First-principles data

PBEsol run on H6 Mn2 Sr1 (No. 191) finished: lowest optical phonon at the zone centre (negative if imaginary) = 129.8 cm⁻¹
PET-MAD-S 1.6 (machine-learned potential) run on Al1 N3 Sc2 (No. 139), +2.25% [001] uniaxial strain, lateral dimensions fixed finished: lowest optical phonon at the zone centre (negative if imaginary) = 82.73 cm⁻¹
PBEsol run on BaCa4Te5 (C2/m) finished: lowest optical phonon at the zone centre (negative if imaginary) = 53.46 cm⁻¹, mean electronic relative permittivity = 6.818, long-wavelength refractive index (mean over directions) = 2.611
PBEsol run on C1 Si3 Sn2 (No. 44), under biaxial strain of +1.5% in the (100) plane finished: lowest optical phonon at the zone centre (negative if imaginary) = 60.51 cm⁻¹
PBEsol run on As1 Ru1 Ta1 (No. 216) finished: lowest optical phonon at the zone centre (negative if imaginary) = 180.4 cm⁻¹, birefringence (extraordinary less ordinary index) = 0.000
Stillinger-Weber (force field) run on Cd4 Hg2 S1 Te5 (No. 156), under biaxial strain of -2% in the (0001) plane finished: lowest optical phonon at the zone centre (negative if imaginary) = 23.31 cm⁻¹
PBEsol run on ordered In0.25Al0.75Sb0.5P0.5 (No. 156) finished: lowest optical phonon at the zone centre (negative if imaginary) = 38.21 cm⁻¹
HSE06 run on Ag1 Ba2 (No. 140), lattice parameters set to Ca2Ag values finished: lowest optical phonon at the zone centre (negative if imaginary) = -27.65 cm⁻¹
MACE-MPA-0 (machine-learned potential) run on InSb-IV (Cmcm), +2.4% uniaxial strain along [001], other dimensions held (remark: doubtful: it relaxed to a cell whose proportions differ from the given one's by over 8%) finished: lowest optical phonon at the zone centre (negative if imaginary) = 13.48 cm⁻¹
MACE-MPA-0 (machine-learned potential) run on ordered Cd0.75Hg0.25S0.5Te0.5 (No. 156), +2% [0001] uniaxial strain, lateral dimensions fixed finished: lowest optical phonon at the zone centre (negative if imaginary) = 23.79 cm⁻¹
HSE12 run on In1 Ni2 Pd1 Sb1 (No. 156), pressurized to 10 GPa finished: lowest optical phonon at the zone centre (negative if imaginary) = 99.38 cm⁻¹
r2SCAN run on BaMn2Sn2 (I4/mmm) finished: lowest optical phonon at the zone centre (negative if imaginary) = 40.65 cm⁻¹
r2SCAN+D3(BJ) run on ordered In0.5Ga0.5S0.5Te0.5 (No. 164) finished: lowest optical phonon at the zone centre (negative if imaginary) = 19.65 cm⁻¹
PBEsol run on F1 O4 S1 Tl3 (No. 215) finished: lowest optical phonon at the zone centre (negative if imaginary) = -45.59 cm⁻¹, mean electronic relative permittivity = 4.000, long-wavelength refractive index (mean over directions) = 2.000, birefringence (extraordinary less ordinary index) = 0.000
optB88-vdW run on Ba1 Bi1 Se3 (No. 74) finished: lowest optical phonon at the zone centre (negative if imaginary) = -54.36 cm⁻¹
HSE06 run on NiAs-type IrSn (No. 194), pressurized to 6 GPa finished: lowest optical phonon at the zone centre (negative if imaginary) = 116.6 cm⁻¹
PBEsol run on Al1 V3 (No. 123), under biaxial strain of -1.6% in the (100) plane finished: lowest optical phonon at the zone centre (negative if imaginary) = 184.1 cm⁻¹
r2SCAN run on Al1 Cd1 Sb1 Te1 (No. 160) finished: lowest optical phonon at the zone centre (negative if imaginary) = 39.45 cm⁻¹, mean electronic relative permittivity = 9.035, mean lattice thermal conductivity at 300 K = 8.939 W/(m K), lattice thermal conductivity across the c axis at 300 K = 9.820 W/(m K), mean lattice thermal conductivity at 300 K with a single isotope of each element = 9.138 W/(m K), long-wavelength refractive index (mean over directions) = 3.006
r2SCAN run on ZnIn2Te4 (P-42m) finished: lowest optical phonon at the zone centre (negative if imaginary) = 44.79 cm⁻¹
PBEsol run on Ni2Ag2Zn (I4/mmm) finished: lowest optical phonon at the zone centre (negative if imaginary) = 96.05 cm⁻¹
r2SCAN run on K1 S2 Sb1 (No. 15), uniaxial [010] strain of -0.75% finished: lowest optical phonon at the zone centre (negative if imaginary) = 50.68 cm⁻¹, mean lattice thermal conductivity at 300 K = 1.428 W/(m K), mean lattice thermal conductivity at 300 K with a single isotope of each element = 1.432 W/(m K); vs experiment: unstrained K1 S2 Sb1 (C2/c): thermal conductivity = 1.58 W/(m K) (300 K)
PBEsol run on Pb4 Sn1 Te5 (No. 166) finished: lowest optical phonon at the zone centre (negative if imaginary) = 32.90 cm⁻¹, mean lattice thermal conductivity at 300 K = 1.732 W/(m K), lattice thermal conductivity across the c axis at 300 K = 1.687 W/(m K), lattice thermal conductivity along the c axis at 300 K = 1.824 W/(m K), mean lattice thermal conductivity at 300 K with a single isotope of each element = 1.738 W/(m K); vs experiment: Pb0.8Sn0.2Te (alloy, Fm-3m): thermal conductivity = 0.92 W/(m K) (295 K, less the electrons' part)
r2SCAN run on Cu1 Pt1 Ti1 (No. 129) finished: lowest optical phonon at the zone centre (negative if imaginary) = 90.29 cm⁻¹
GFN1-xTB (tight binding) run on Al6 As5 P1 (No. 115) finished: lowest optical phonon at the zone centre (negative if imaginary) = 51.21 cm⁻¹
optB88-vdW run on Cu2 La1 Mg1 (No. 225), +3.6% biaxial strain parallel to (111), zero out-of-plane strain (remark: doubtful: the result may have an error that comes from the set-up or the analysis) finished: lowest optical phonon at the zone centre (negative if imaginary) = 59.31 cm⁻¹
SevenNet-0 (machine-learned potential) run on Au1 C2 Ga1 Ti4 (No. 187) finished: lowest optical phonon at the zone centre (negative if imaginary) = 59.68 cm⁻¹
r2SCAN run on ordered Zr0.5Ti0.5SiO4 (No. 71) finished: lowest optical phonon at the zone centre (negative if imaginary) = 54.90 cm⁻¹, mean lattice thermal conductivity at 300 K = 7.733 W/(m K), mean lattice thermal conductivity at 300 K with a single isotope of each element = 7.780 W/(m K)
PBEsol run on ordered Mg0.5Cd0.25Zn0.25Se (No. 115), under biaxial strain of -2% in the (110) plane finished: lowest optical phonon at the zone centre (negative if imaginary) = 38.55 cm⁻¹, mean electronic relative permittivity = 5.981, long-wavelength refractive index (mean over directions) = 2.446
PBEsol run on ordered Sr2Al0.5Ga1.5O5 (No. 42) finished: lowest optical phonon at the zone centre (negative if imaginary) = 74.12 cm⁻¹, mean electronic relative permittivity = 3.956, long-wavelength refractive index (mean over directions) = 1.989
HSE06 run on K2TiH6 (P-62m) finished: lowest optical phonon at the zone centre (negative if imaginary) = 82.94 cm⁻¹
r2SCAN run on H4 Pd1 Sr2 (No. 139) finished: lowest optical phonon at the zone centre (negative if imaginary) = 91.78 cm⁻¹
PBEsol run on C3 N1 Ta6 (No. 146) finished: lowest optical phonon at the zone centre (negative if imaginary) = 120.1 cm⁻¹, resistivity from phonons at 300 K (in the basal plane) = 74.03 μΩ cm, resistivity from phonons at 300 K (along c) = 57.33 μΩ cm, electron-phonon coupling constant λ = 0.732, electrons' mean free path at 300 K = 2.533 nm